Calculated properties

## YCuIn (P-62m)
DFT-HSE06 results
DOS within ~0.4 eV of E_F: 0.402 states/eV per atom

## Au5InF8 (I-4), on the lattice of Ag5InF8
DFT-r2SCAN results
DOS within ~0.4 eV of E_F: 0.390 states/eV per atom

## NiSn2 (Fm-3m)
DFT-PBEsol results
remark: doubtful: the k-mesh, or the interpolation on it, may be too coarse
DOS within ~0.4 eV of E_F: 0.443 states/eV per atom

## Ta3AlC2 (P63/mmc), +0.5% uniaxial strain along [1-100]
DFT-PBEsol results
DOS within ~0.4 eV of E_F: 0.201 states/eV per atom
strain energy per atom: 0.372 meV/atom
stress along the uniaxial loading direction (positive for tension): 1.925 GPa

## WV3S8 (P-6m2)
rVV10 results
DOS within ~0.4 eV of E_F: 0.349 states/eV per atom
spin polarization around the Fermi energy: -36.23 %
polycrystalline shear modulus in the Voigt-Reuss-Hill approximation: 29.35 GPa
polycrystalline Young's modulus (Hill): 74.37 GPa
C11: 182.9 GPa
C12: 52.47 GPa

## Ir2PdZn3 (P4/mmm)
BEEF-vdW results
DOS within ~0.4 eV of E_F: 0.545 states/eV per atom

## BaRh2Zn (C2/m)
r2SCAN+SOC results
DOS within ~0.4 eV of E_F: 0.691 states/eV per atom

## SnSb2As (Pmm2)
DFT-r2SCAN results
DOS within ~0.4 eV of E_F: 0.419 states/eV per atom
highest zone-center phonon frequency of the computed cell: 180.2 1/cm

## NbPd2Al (P4/mmm)
SCAN results
DOS within ~0.4 eV of E_F: 0.571 states/eV per atom

## LaRh2PtB (P4/mmm)
HISS results
DOS within ~0.4 eV of E_F: 0.102 states/eV per atom

## Zr3Ti6CN2 (C2/m), +1.6% biaxial strain in the (001) plane
DFT-r2SCAN results
DOS within ~0.4 eV of E_F: 0.663 states/eV per atom
strain energy per atom: 7.015 meV/atom
mean in-plane stress σ_∥ (positive = tensile): 4.390 GPa

## CsCl-type iron monoaluminide
optB86b-vdW results
remark: doubtful: the cell isn't fully relaxed
DOS within ~0.4 eV of E_F: 1.190 states/eV per atom
spin polarization around the Fermi energy: -57.23 %
maximum local spin moment: 0.689 μ_B
measured: ordered moment = 0 μB (for Fe)

## BaRh2GaAs (I4mm)
DFT-r2SCAN results
DOS within ~0.4 eV of E_F: 0.313 states/eV per atom

## HfV3S3Se5 (Pm), on the lattice of HfPt3S3Se5
DFT (LDA) results
DOS within ~0.4 eV of E_F: 0.748 states/eV per atom
spin polarization around the Fermi energy: 58.77 %
maximum local spin moment: 1.176 μ_B

## W3TiV2C6 (P3m1)
r2SCAN+SOC results
DOS within ~0.4 eV of E_F: 0.474 states/eV per atom

## HfPt6Si4 (P-6m2)
DFT-PBEsol results
DOS within ~0.4 eV of E_F: 0.319 states/eV per atom
polycrystalline shear modulus in the Voigt-Reuss-Hill approximation: 49.27 GPa
polycrystalline Young's modulus (Hill): 137.4 GPa
C11: 275.2 GPa
C12: 184.5 GPa
C13: 184.8 GPa

## Sc6PdAuIn4 (I4/mmm)
DFT-r2SCAN results
DOS within ~0.4 eV of E_F: 0.706 states/eV per atom

## L12 VRh3
DFT-r2SCAN results
DOS within ~0.4 eV of E_F: 0.672 states/eV per atom
highest zone-center phonon frequency of the computed cell: 286.7 1/cm

## HfTe (Pnma)
PBEsol+SOC results
DOS within ~0.4 eV of E_F: 0.399 states/eV per atom

## V4SiGe3 (R3)
DFT (LDA) results
DOS within ~0.4 eV of E_F: 0.660 states/eV per atom

## TaNb3C4 (I4/mmm)
N12 results
DOS within ~0.4 eV of E_F: 0.343 states/eV per atom

## Y2Mn2IrRuGe4 (C222)
DFT (LDA) results
DOS within ~0.4 eV of E_F: 0.634 states/eV per atom
spin polarization around the Fermi energy: -23.57 %
maximum local spin moment: 2.643 μ_B

## TaW2Nb (Immm)
WC results
DOS within ~0.4 eV of E_F: 0.752 states/eV per atom

## TaB2F8 (C2/m)
r2SCAN+rVV10 results
remark: doubtful: a missing or small moment may come from starting with too little spin, or none
DOS within ~0.4 eV of E_F: 0.423 states/eV per atom